According to LAK, AuAlO₂ (Pna2₁, no. 33) has a calculated band gap of 2.3 eV.

Experiment gives WSi2 (hexagonal, P6222) a band gap of 0.4 eV (film, from temperature dependence of resistivity, resistivity versus temperature). At the mBEEF level, WSi₂ (Pnma, no. 62) (under biaxial strain of +0.8% in the (001) plane) shows a calculated band gap of 0.0 eV.

Experiment gives Ti2InN (P63/mmc) a band gap of 0 eV (Cr2AlC type, a metal, no gap). At the v2-sregTM level, Ti₂InN MAX phase shows a calculated band gap of 0.0 eV.

According to DFT-LDA, AuZn₅ (P2₁/m, no. 11) (under biaxial strain of -0.75% in the (010) plane) has a calculated band gap of 0.0 eV.

According to TPSS, Ba₃SnHf₂O₉ (P4/mmm, no. 123) (under 1.5 GPa pressure) has a calculated band gap of 3.0 eV.

At the HSE06+D3(BJ) level, GeAsSe (Pnna) (+2.25% biaxial strain in the (001) plane) shows a calculated band gap of 2.0 eV.

At the rev-vdW-DF2 level, HfZr₃Se₆Te₂ (P3m1, no. 156) shows a calculated band gap of 0.0 eV.

At the mBEEF level, Pb3Se4 (Pbam) shows a calculated band gap of 0.0 eV.

According to DFT (PBEsol), BaSe₂Mo₂O₁₁ (Cmc2₁, no. 36) (under biaxial strain of +2.25% in the (010) plane) has a calculated band gap of 2.4 eV.

At the hybrid DFT (HSE06) level, Zr2W2N3 (C2/m) shows a calculated band gap of 0.0 eV.

At the DFT-LDA level, MnCo₅Ga₂ (I4/mmm, no. 139) (under biaxial strain of +2% in the (110) plane) shows a calculated band gap of 0.0 eV.

As measured, unstrained MgSe (zinc blende, F-43m) has a band gap of 4.05 eV (300 K). According to rev-vdW-DF2, B4 MgSe (ε_[11̄00] = -1.5%, uniaxial) has a calculated band gap of 2.6 eV.

At the GW (G₀W₀@r²SCAN) level, KInBr₃ (R3, no. 146) (constrained to the KInCl₃ lattice) shows a calculated band gap of 2.4 eV.

At the hybrid DFT (HSE06) level, SrFe₂Se₄ (I4/m, no. 87) (under biaxial strain of +1.6% in the (001) plane) shows a calculated band gap of 0.0 eV.

At the hybrid DFT (HSE06) level, PtHgF₆ (R3̄, no. 148) shows a calculated band gap of 3.7 eV.

According to rSCAN, HfTe (P4/nmm) (+2.4% biaxial strain in the (001) plane) has a calculated band gap of 0.0 eV.

In experiments on GeP (C2/m), the band gap is 0.9 eV. At the r²SCAN+rVV10 level, GeP (R3̄m, no. 166) shows a calculated band gap of 0.0 eV.

At the hybrid DFT (HSE06) level, Ag₃Cu (Pmmn, no. 59) shows a calculated band gap of 0.0 eV.

At the hybrid DFT (HSE06) level, K5PtCuO2 (P4/mmm) shows a calculated band gap of 0.8 eV.

At the DFT (PBEsol) level, Ge3Si4C3 (Cm) (+1.5% biaxial strain in the (100) plane) shows a calculated band gap of 0.0 eV.

According to hybrid DFT (HSE06), SrPb2SnTe3S (Pm) (+2% uniaxial strain along [100], other dimensions held) has a calculated band gap of 1.2 eV.

At the HSE06+D3(BJ) level, ordered MoS₀.₅Se₁.₅ (Pmm2, no. 25) shows a calculated band gap of 1.2 eV.

Experimentally, unstrained Ag2Mo2O7 (P-1) has a band gap of 2.63 eV (diffuse reflectance). According to GW (G₀W₀@r²SCAN), triclinic Ag₂Mo₂O₇ (+2% equibiaxial strain in (100), other strain components zero) has a calculated band gap of 3.9 eV.

According to PBEsol+DMFT, K₃RhO₄ (I4/mmm, no. 139) has a calculated band gap of 0.0 eV.